Simulation summary

Task: estimate the HSE12s result for MoW$_{3}$Te$_{8}$ (#2).
Answer: density of states within about 0.4 eV of the Fermi level 0.165 states/eV per atom

Q: What does MS-PBEl give for Tl2RbAsF6 (Fm-3m)?
A: The volume is 21.4 Å³ per atom.

Task: estimate the PET-OMat-S (machine-learned potential) result for W$_{2}$Ir$_{3}$Co$_{3}$ (#187) (-1.5% biaxial strain in the (11-20) plane).
Answer: volume 13.1 Å³ per atom

Task: estimate the DFT-HSE06 result for ZnGaF$_{5}$ (#71) (+1.5% uniaxial strain along [100]).
Answer: volume 12.8 Å³ per atom

Task: estimate the r2SCAN+rVV10 result for In$_{4}$GaN$_{4}$Sb (#160) (on the lattice of In4AlN4Sb).
Answer: mean distance to the nearest neighbour 2.154 Å and mean distance from the Ga site to its 4 nearest neighbours 2.002 Å

Q: What does DFT-r2SCAN give for TiV$_{2}$C$_{2}$ (#71)?
A: The formation energy is -0.78 eV per atom.

Q: What does PET-OMAD-S (machine-learned potential) give for Au$_{3}$InSb$_{2}$ (#63)?
A: The volume is 22.7 Å³ per atom.

Task: estimate the MACE-MPA-0 (machine-learned potential) result for Ba$_{2}$MoAgO$_{6}$ (#12) (remark: without LO-TO splitting).
Answer: highest zone-center phonon frequency 697 cm⁻¹

Task: estimate the r2SCAN+D3(BJ) result for ZrSeS$_{4}$ (#10).
Answer: volume 22.1 Å³ per atom

Task: estimate the GW (G0W0 from r2SCAN) result for MgHg$_{2}$Zn$_{3}$Se$_{6}$ (#25).
Answer: computed band gap 1.43 eV

Task: estimate the r2SCAN+rVV10 result for 2H-CdI2 (P-3m1).
Answer: density 5.625 g/cm³, mean distance to the nearest neighbour 3.000 Å, lattice constant a 4.254 Å, lattice constant c 6.900 Å and mean distance from the Cd site to its 6 nearest neighbours 3.000 Å
Measurements on CdI2 (P-3m1) find a density of 5.67 g/cm³ (α (C6)) and a = 4.24, c = 6.835 Å (α (C6)).

Task: estimate the DFT-r2SCAN result for CuCd2GaTe4 (Pmn21).
Answer: mean electron effective mass 0.08 electron masses

Task: estimate the sX-LDA result for BaSrO$_{4}$ (#12) (at 12 GPa).
Answer: computed band gap 4.02 eV

Q: What does SevenNet-l3i5 (machine-learned potential) give for FeAl (Pm-3m) (-2% uniaxial strain along [110])?
A: The energy relative to the unstrained cell is 4.181 meV/atom and the uniaxial stress, positive in tension is -5.652 GPa.

Q: What does MACE-MPA-0 (machine-learned potential) give for Zr2TaGe6 (C222) (remark: without LO-TO splitting)?
A: The highest zone-center phonon frequency is 244 cm⁻¹.

Q: What does DFT-PBEsol give for Nb$_{4}$In$_{3}$ (#139)?
A: The volume is 19.4 Å³ per atom.

Task: estimate the MACE-MPA-0 (machine-learned potential) result for dolomite-type MgCdC$_{2}$O$_{6}$ (#148) (-4.5% uniaxial strain along [11-20], other dimensions held).
Answer: energy relative to the unstrained cell 14.75 meV/atom and uniaxial stress, positive in tension -10.24 GPa

Task: estimate the DFT-HSE06 result for palmierite-type Ba$_{3}$Nb$_{2}$O$_{8}$ (#166) (at 4.5 GPa).
Answer: computed smallest direct gap 6.463 eV

Q: What does PET-OMat-S (machine-learned potential) give for BaTaP$_{2}$ (#166)?
A: The shear modulus (Hill average) is 50.86 GPa, the Young's modulus (Hill average) is 126.9 GPa, the elastic constant C11 is 140.9 GPa, the elastic constant C12 is 35.99 GPa, the elastic constant C13 is 63.28 GPa and the elastic constant C33 is 153.6 GPa.

Q: What does DFT-r2SCAN give for Pt$_{5}$Ag (#123) (+1.6% biaxial strain in the (100) plane, other dimensions held)?
A: The mean distance to the nearest neighbour is 2.781 Å, the shortest distance from Pt to its first shell of neighbours is 2.781 Å and the longest distance from Pt to its first shell of neighbours is 2.938 Å.

Q: What does TM give for Ti$_{6}$W$_{5}$Al (#71) (-1.5% uniaxial strain along [100])?
A: The computed band gap is 0.00 eV.

Task: estimate the r2SCAN+D3(BJ) result for demicheleite-(I) (bismuth sulfoiodide).
Answer: density 6.551 g/cm³, mean distance to the nearest neighbour 2.799 Å, lattice constant a 8.601 Å, lattice constant b 4.173 Å, lattice constant c 10.39 Å and mean distance from the I site to its 2 nearest neighbours 3.208 Å
Measurements on it find a density of 6.75 g/cm³ (paraelectric phase I, X-ray density) and a = 8.516, b = 4.176, c = 10.264 Å (powder, 300 K, synchrotron XRD, on the paper's own axes).

Q: What does rev-vdW-DF2 give for ZrNbSe$_{2}$Te$_{2}$ (#164)?
A: The lowest optical phonon at the zone centre (negative if imaginary) is 26.88 cm⁻¹.

Q: What does DFT-r2SCAN give for UHg2 (P6/mmm)?
A: The density of states within about 0.2 eV of the Fermi level is 0.646 states/eV per atom, the mean Fermi velocity is 3.479 10⁵ m/s, the spin polarisation near the Fermi level is 45.75 % and the largest spin moment on one atom is 3.046 μB.